Calculated properties

Compound; Space group; System; Theory; Remark; Result; observed
In₃GaAs₂Sb₂; Amm2; -; PET-OMat-S (machine-learned potential); -; E_f -0.2 eV per atom; -
L12 VRh₃; -; biaxially strained by -1.6% in the (001) plane; PET-MAD-S 1.6 (machine-learned potential); -; V/N 13 Å^3/atom; unstrained VRh3 (Pm-3m): volume = 13.66 Å³/atom (diffraction)
InGa₄P₂As₃; Imm2; biaxially strained by -1.5% in the (001) plane; DFT-PBEsol; -; calculated band gap Eg 0.6 eV; -
C3H8ClNO4; P21/c; at 1 GPa; r²SCAN+D3(BJ)-ATM; -; V/N 9 Å^3/atom; C3H8ClNO4 (P21/c) at ambient pressure: volume = 9.71 Å³/atom (293 K, diffraction)
BaCa₃Mg₄P₄H₄; I4mm; -; DFT-r2SCAN; -; "G_VRH 28.33 GPa; modulus of elasticity (Hill average) 70.40 GPa; C11 99.12 GPa; C12 32.51 GPa; C13 27.81 GPa"; -
TiMo₂Co; Imm2; AFM ↑↓↑↓; DFT (LDA); -; "mean density of states in a window of roughly ±0.4 eV centred on EF 1.080 states/eV per atom; largest atomic spin magnetic moment 0.859 μB; energy relative to the state initialized with parallel spins -5.052 meV per Co atom"; -
CO2; P42/mnm; -; DFT (LDA); -; electron effective mass 0.84 m0; -
C₁₃H₁₀N₄Te₅; C2; -; HSE06+D3; -; "minimum first-shell distance around C 1.082 Å; maximum distance from C to its first-shell neighbors 1.418 Å"; -
C₄H₅BrN₂O; P-1; pressure: 1 GPa; HISS; -; calculated band gap Eg 5.5 eV; -
Cu₂HgPbSe₂Te₂; C2; -3% axial strain in the [001] direction; DFT-r2SCAN; -; "unit cell dimension a 13.64 Å; lattice parameter b 6.174 Å; lattice constant c 5.914 Å; mass per unit volume 7.005 g/cm³; average nearest-neighbor distance 2.531 Å; minimum first-shell distance around Te 2.579 Å"; -
ScTe; P63/mmc; -1% biaxial strain in the (0001) plane; DFT-HSE06; -; V/N 25 Å^3/atom; unstrained ScTe (P63/mmc): volume = 24.71 Å³/atom (293 K, diffraction)
In₈P₄As₃Sb; P3m1; -; DFT-r2SCAN; -; "unit cell dimension a 4.275 Å; lattice constant c 28.20 Å; mass per unit volume 5.168 g/cm³; average nearest-neighbor distance 2.598 Å"; -
CrRhNi6; Fmmm; -; DFT-PBEsol; -; V/N 11 Å^3/atom; -
C₃H₁₂AlN; R3m; biaxially strained by +3.6% in the (11-20) plane; DFT (LDA); -; V/N 9 Å^3/atom; -
Rb2LiCrI6; P-3m1; -2.25% biaxial strain in the (0001) plane; M06-2X; -; calculated band gap Eg 3.7 eV; -
Hf₄FeCuP₂; Pm; +2% axial strain in the [001] direction; AM05; -; calculated band gap Eg 0.0 eV; -
Ni₅Co₂Sn; I4/mmm; -; PBEsol+SOC; -; net magnetic moment μ 0.6 Bohr magnetons per atom; -
Ge5C7; Cm; -2.4% biaxial strain in the (001) plane; DFT-r2SCAN; -; calculated band gap Eg 0.0 eV; -
C₁₄H₁₀N₂; P2₁/c; -; rVV10; -; V/N 9 Å^3/atom; volume = 9.51 Å³/atom (296 K, diffraction)
delafossite YCuO2; R-3m; -1.2% biaxial strain in the (10-10) plane; DFT-r2SCAN; -; V/N 15 Å^3/atom; -
LaGa₂; P6/mmm; +2% axial strain in the [1-100] direction; DFT-r2SCAN; -; mean ε_trans -0.393 %; -
Na₄Li₄HfZrO₈; P-1; -; MACE-MPA-0 (machine-learned potential); without LO-TO splitting; highest optical phonon frequency at Γ 603 cm⁻¹; -
Sr₂MoO₅; C2; -; CHGNet 0.3.0 (machine-learned potential); -; frequency of the lowest Γ-point optical mode (negative values denote imaginary frequencies) 106.9 cm⁻¹; -
CaCu2GeS4; I-42m; -; RS-DDH; -; calculated band gap Eg 2.5 eV; -